Calculated properties

Task: estimate the r²SCAN+rVV10 result for chalcopyrite CdSnP2 [I-42d] (temperature: 300, grain: 1).
Answer: κ_L along c at room temperature (r2SCAN-BTE) 16.98 W/(m K)
As measured, CdSnP2 (I-42d) has a thermal conductivity of 14 W/(m K) (chalcopyrite, 300 K).

Q: What does r²SCAN give for Fe2HoGe2 [I4/mmm, #139]?
A: The ΔH_f is -0.47 eV atom⁻¹.

Q: What does r²SCAN give for GaIn2S4 [Fd-3m, #227]?
A: The volume is 22.2 A^3/atom.

Q: What does Boltzmann equation in r²SCAN+rVV10 give for PtK2O2 [Immm, #71]?
A: The coherence fraction κ_C/(κ_P + κ_C) at room temperature from r2SCAN BTE calculations is 0.87 %, the κ_L,max/κ_L,min at room temperature (r2SCAN, BTE) is 8.22, the minimum over directions of the lattice thermal conductivity κ_l at room temperature from r2SCAN Boltzmann transport is 4.18 W/(m K), the average phonon linewidth-to-frequency ratio at room temperature from the Boltzmann transport equation with r2SCAN is 1.53 % and the lattice thermal conductivity (κ_xx + κ_yy + κ_zz)/3 at room temperature (r2SCAN, BTE) is 14.60 W/(m K).

Q: What does r²SCAN+rVV10 give for ZnInGaTe4 [I-4]?
A: The calculated lowest direct bandgap is 1.44 eV.

Q: What does r²SCAN give for a (111)-oriented surface of fcc osmium?
A: The work function Φ is 5.28 eV.
Experimentally, Os (P63/mmc) has a work function of 5.93 eV (Richardson value, thermionic emission).

Task: estimate the Eliashberg theory (on r²SCAN's linear response, with PBEsol's spin-orbit correction) result for Ti2AsTe2 [R-3m].
Answer: electronic heat capacity coefficient calculated with r2SCAN, after any correction for spin-orbit interaction 6.82 mJ/(mol K²), anisotropic Eliashberg T_c (r2SCAN, with any spin-orbit correction) 0.0 K, λ 0.32, r2SCAN-based isotropic Migdal–Eliashberg critical temperature corrected for spin-orbit interaction where applicable 0.0 K, r2SCAN λ⟨ω²⟩ with spin-orbit correction where applied 154 meV² and r2SCAN logarithmically averaged phonon energy ħω_log, with the spin-orbit coupling correction if any 18.5 meV

Task: estimate the r²SCAN+rVV10 result for TlRbGeS3 [C2/m, #12].
Answer: ΔH_f -0.82 eV atom⁻¹

Task: estimate the r²SCAN result for V7W [R-3m] (remark: the magnetic order is undecided).
Answer: total magnetic moment per atom 0.00 μ_B/atom

Task: estimate the r²SCAN+rVV10 result for a (01-18)-oriented surface of W7Ti [R-3m, #166].
Answer: surface formation energy 3.74 J m⁻²

Task: estimate the a photodiode's simulation (drift-diffusion, with HSE06's gap and AMSET on r²SCAN's bands) result for ilmenite-type zinc metastannate.
Answer: efficiency-bandwidth product 0.00 GHz

Q: What does r²SCAN give for the (130) surface of Ti3PtN [Cmcm]?
A: The surface formation energy is 1.94 J m⁻².

Q: What does r²SCAN+rVV10 give for BaAg2SnS4 [I222]?
A: The theoretical density is 5.04 g/cm^3, the formation energy with respect to competing phases is -31 meV per atom and the cohesive energy is 3.97 eV atom⁻¹.
In the lab, BaAg2SnS4 (I222) shows a density of 5.022 g/cm³ (orthorhombic, X-ray density).

Task: estimate the r²SCAN result for ilmenite-type lithium metaarsenate (temperature: 300, carriers: electrons, doping: 19).
Answer: electron drift mobility along the second-best axis at room temperature from AMSET 99 cm²/(V s), fraction of electron scattering due to polar phonons in the pure crystal at room temperature 82 %, intrinsic electron–polar-phonon scattering rate at room temperature 28.4 per ps, μ_n from AMSET at room temperature and 10¹⁹ electrons/cm³ 57 cm²/(V s), electrical conductivity at an electron concentration of 10¹⁹ cm⁻³ and 300 K (AMSET) 91 S/cm and (S²σ)_max along the best-performing axis (n-type, T = 300 K, AMSET) 4.1 μW/(cm K²)

Task: estimate the r²SCANh result for HgY2O4 [Fd-3m, #227].
Answer: calculated lowest direct bandgap 2.59 eV, calculated E_gap with SO coupling 2.54 eV, theoretical density 6.68 g/cm^3 and formation energy with respect to competing phases 122 meV per atom

Task: estimate the r²SCAN+rVV10 result for Al2Ag2Te3Se [C2, #5] (remark: with a line 81% as strong at 288 cm⁻¹).
Answer: wavenumber of the strongest IR band 327 cm-1

Q: What does r²SCAN+U give for Sr2CrTaO6 [Fm-3m]?
A: The volume is 12.3 A^3/atom.

Q: What does r²SCAN give for half-Heusler yttrium platinum bismuthide?
A: The total magnetic moment per atom is 0.00 μ_B/atom.

Task: estimate the r²SCAN result for a (011)-oriented surface of Ru6Zr5Mg [Immm, #71].
Answer: work function Φ 3.64 eV

Task: estimate the r²SCAN result for half-Heusler CoZrSb [F-43m, #216].
Answer: ΔH_f -0.77 eV atom⁻¹

Task: estimate the optB86b-vdW result for InSiS3 [P-31m, #162].
Answer: energy barrier for interlayer sliding 1.22 meV/Å² and barrier height for layer gliding (at the higher-barrier gap where there are two) 1.22 meV/Å²

Q: What does r²SCAN+DMFT at 600 K with a fixed double counting give for CaYCo4 [F-43m] (remark: with mostly assumed scattering)?
A: The κ_e(600 K) from paramagnetic DMFT is 17.6 W/(m K).

Q: What does r²SCAN, intrinsic part, bands filled at 300 K give for Hf2CaP3 [P-3m1, #164]?
A: The unconventional spin Hall conductivity (r²SCAN, spin polarisation along the spin flow) is 8 ħ/e S/cm and the spin Hall conductivity (r2SCAN) is -29 ħ/e S/cm.

Q: What does r²SCAN give for wurtzite cadmium sulfide [P63mc, #186]?
A: The minimum directional electron effective mass is 0.16 m0, the heaviest principal electron mass is 0.17 m0, the energy separation to the next conduction band at the CBM is 1.59 eV, the smallest vertical gap to the next band up among states near the conduction band edge is 1.50 eV, the magnitude of the exchange splitting of the conduction band edge is 0.00 eV and the minimum eigenvalue of the hole effective-mass tensor is 1.16 m0.
In the lab, CdS (P63mc) shows an electron mass of 0.205 m_e (wurtzite, single crystal, exciton magneto-absorption) and a hole mass of 0.8 m_e (wurtzite).

Q: What does r²SCAN give for Al2MoTi3 [P-3m1, #164]?
A: The volume is 15.9 A^3/atom.

Q: What does r²SCAN give for Y4ZrRh5 [P4/mmm]?
A: The G is 38 GPa and the Young's modulus E is 103 GPa.

Task: estimate the DD-RSH-CAM with spin-orbit coupling result for RbSn3As3 [Pnma].
Answer: offset of the lowest direct gap above the band gap calculated with DD-RSH-CAM 0.12 eV

Task: estimate the r²SCAN+U result for inverse spinel nickel gallate [Imma, #74] (remark: without scattering by spins).
Answer: κ_ph,a (300 K, r2SCAN+U BTE) 35.68 W/(m K), lattice contribution to the thermal conductivity along b at room temperature (Peierls–Boltzmann equation, r2SCAN with a Hubbard U correction) 35.41 W/(m K), r²SCAN+U Boltzmann transport lattice thermal conductivity κ_lat along [001] at room temperature 36.81 W/(m K), lattice thermal conductivity along the most conductive direction at room temperature (BTE, r2SCAN+U) 36.81 W/(m K) and average lattice thermal conductivity of the isotopically pure crystal at room temperature (BTE, r2SCAN+U) 36.53 W/(m K)
As measured, NiGa2O4 (alloy, Fd-3m) has a thermal conductivity of 9 W/(m K) (film, 50 nm, 295 K, time-domain thermoreflectance).

Task: estimate the Boltzmann equation in PET-MAD, on a structure that the potential relaxed and DFT didn't, with Zn's mass set to 24.3 result for zinc oxide [Fm-3m, #225] (temperature: 300, mass of: Zn, mass: 24.3).
Answer: proportion of lattice thermal conductivity due to intermode tunnelling at room temperature (Boltzmann transport, ML interatomic potential, modified mass for one element) 3.00 %, four-phonon scattering fraction for heat-carrying phonons at room temperature (BTE, MLIP, one element's mass changed) 17.0 %, phonon mean free path at 50% cumulative lattice thermal conductivity at room temperature (BTE, machine-learning potential, one element's mass changed) 11.3 nm, lattice thermal conductivity along the a axis at room temperature from the Boltzmann transport equation using a machine learning interatomic potential, with the mass of one element altered 20.25 W/(m K), lattice thermal conductivity along the b axis at room temperature from the Boltzmann transport equation using a machine-learning potential with the atomic mass of one element changed 20.25 W/(m K) and c-axis κ_L at room temperature (MLIP, phonon BTE, one element's mass modified) 20.25 W/(m K)

Task: estimate the phonons alone in PBEsol, at 300 K result for PtBaAs2 [Cmcm, #63].
Answer: electron λ_mfp(300 K) 6.9 nm

Q: What does HSE give for magnesium orthosilicate [P-3m1, #164]?
A: The calculated lowest direct bandgap is 6.67 eV.
As measured, Mg2SiO4 (forsterite, Pnma) has a band gap of 8.7 eV (300 K, normal-incidence specular reflectance).

Q: What does r²SCAN, with independent particles give for In7Pd8Zr [Pm-3m, #221]?
A: The imaginary refractive index k of the film at 248 nm is 1.92 and the film refractive index at 248 nm is 1.89.